C₁₀H₁₀O₄S₂ (No. 2), at 4 GPa | r2SCAN+D3(BJ) | calculated electronic band gap 2.81 eV
chalcopyrite silver indium telluride, +0.5% biaxial strain in the (100) plane | TASK | calculated electronic band gap 1.06 eV; vs measured: unstrained AgInTe2 (I-42d): band gap 0.96 eV
CrRh6Sn (P4/mmm) | MS1 | calculated electronic band gap 0.00 eV
IrRb₃H₆ (No. 225), at 3 GPa | HSEsol | calculated electronic band gap 4.73 eV
Cu₂Y₂Sr₃O₅Se₂ (No. 139) | HSE06 | calculated electronic band gap 2.35 eV
SmRbO₂ (No. 166), -0.75% uniaxial strain along [0001] | HSE06 | calculated electronic band gap 0.00 eV
NiCoTi₂Si₄ (No. 6) | HSE06 | calculated electronic band gap 0.00 eV
SrBi2S4 (Cmcm) | B1WC | calculated electronic band gap 1.63 eV
Cu₉NiPt₂ (No. 65), +4.5% biaxial strain in the (001) plane, other dimensions held | HSE06 | calculated electronic band gap 0.00 eV
UAsTe (No. 139) | LDA | calculated electronic band gap 0.00 eV; vs measured: band gap 0 eV (UGeTe type, metallic, no gap)
GeSnS2Te2 (P-3m1) | HSE06 | calculated electronic band gap 0.00 eV
Ni₅Fe (No. 189) | PBEsol+SOC | calculated electronic band gap 0.00 eV
β-lithium phosphate | evGW@r2SCAN | calculated electronic band gap 10.19 eV; vs measured: Li3PO4 (Pnma): optical gap 8.16 eV (single crystal, 293 K, optical absorption edge at K = 100 cm-1)
Ga₄AuPt₃Sr₂ (No. 115) | PBEsol | calculated electronic band gap 0.00 eV
barium zincate (No. 152), -2.4% biaxial strain in the (10-10) plane, other dimensions held | PBEsol | calculated electronic band gap 2.60 eV
Pb7S3Se3Te (R3m), +2% biaxial strain in the (0001) plane | MS-PBEl | calculated electronic band gap 0.40 eV
Ga₃Zr (No. 139) | HSE06 | calculated electronic band gap 0.00 eV
Ru₂LaScO₆ (No. 12) | PBEsol | calculated electronic band gap 0.00 eV
Hf3Ni (I4/mmm) | TM | calculated electronic band gap 0.00 eV
NaMnBi (P4/nmm) | HSE06 | calculated electronic band gap 1.21 eV
PbIn₂F₄ (No. 139) | evGW0@r2SCAN | calculated electronic band gap 2.47 eV
SnVS₃Se (No. 46) | PBEsol+DMFT | calculated electronic band gap 0.00 eV
NiAuF₆ (No. 143) | MS0 | calculated electronic band gap 0.00 eV
vanadium monotelluride (No. 63), on the lattice of VSe | PBEsol+DMFT | calculated electronic band gap 0.00 eV